First-principles data

| formula | symmetry | case | method | average volume per atom [Å3/atom] | experiment |
|---|---|---|---|---|---|
| hexagonal SnGe | P63/mmc | - | DFT-r2SCAN | 24.1 | - |
| monoclinic Mg3Zn5O8 | Pm | - | WC | 12.4 | - |
| trigonal SnSi4C3Ge2 | P3m1 | - | DFT-PBEsol | 15.3 | - |
| rhombohedral CdZnSe2 | R3m | biaxially strained by +1% in the (0001) plane | PBE+D3(BJ) | 25.7 | - |
| monoclinic Ge2Bi2Te5 | Cm | biaxially strained by -2.4% in the (001) plane | DFT-PBEsol | 30.2 | - |
| trigonal rubidium hexafluoroplatinate(IV) | P-3m1 | - | DFT-r2SCAN | 16.2 | - |
| rhombohedral Zr5Al2C3 | R-3m | -3% uniaxial strain parallel to [11-20] | PET-OMAD-S (machine-learned potential) | 15.9 | - |
| trigonal NaLiAg2Te2 | P-3m1 | - | DFT-PBE | 24.6 | - |
| rhombohedral TiTaO4 | R-3m | - | DFT-PBEsol | 9.8 | - |
| monoclinic Cu3In5 | Pm | biaxially strained by -1% in the (001) plane | DFT-PBEsol | 19.6 | - |
| rhombohedral Al5P2As3 | R3m | biaxially strained by -0.5% in the (0001) plane | DFT-PBE | 22.3 | - |
| hexagonal TiMoAlC | P-6m2 | at 8 GPa | MACE-MPA-0 (machine-learned potential) | 13.0 | - |
| ScZnAlO4 | R3m | +2% biaxial strain in the (0001) plane | MACE-MPA-0 (machine-learned potential) | 11.4 | - |
| rhombohedral elemental antimony | R-3m | - | PET-OMat-S (machine-learned potential) | 32.0 | volume 30.21 Å³/atom (299 K, diffraction) |
| tetragonal BaCaSn2O6 | P4/mmm | - | MACE-MPA-0 (machine-learned potential) | 14.0 | - |
| high-temperature hexagonal CsCuCl3 | P63/mmc | - | SevenNet-0 (machine-learned potential) | 27.8 | CsCuCl3 (P6122): volume 26.94 Å³/atom (diffraction) |
| orthorhombic MnSnBi | Fmmm | biaxially strained by -2.25% in the (010) plane | MACE-MPA-0 (machine-learned potential) | 21.6 | - |
| monoclinic SnGe2Te3 | Cm | biaxially strained by -3% in the (100) plane | DFT-PBE | 28.9 | - |
| orthorhombic Mg4Tm2ErNi4 | Immm | - | DFT-PBE | 19.0 | - |
| orthorhombic carborundum | Imm2 | - | PET-OMat-S (machine-learned potential) | 10.7 | SiC (51-layer polytype, R3m): volume 10.34 Å³/atom (diffraction) |
| trigonal Rb2PtC2 | P-3m1 | - | DFT-r2SCAN | 26.3 | volume 26.08 Å³/atom (diffraction) |
| orthorhombic NaFeMnO4 | Imma | -0.75% uniaxial strain parallel to [001] | DFT-PBE | 11.4 | - |
| A-gadolinium(III) oxide | - | +0.8% uniaxial strain parallel to [0001] | DFT-PBE | 14.5 | unstrained Gd2O3 (Ia-3): volume 15.70 Å³/atom (diffraction) |
| HfWN2 | P-6 | +2.25% biaxial strain in the (0001) plane | DFT-PBE | 12.1 | - |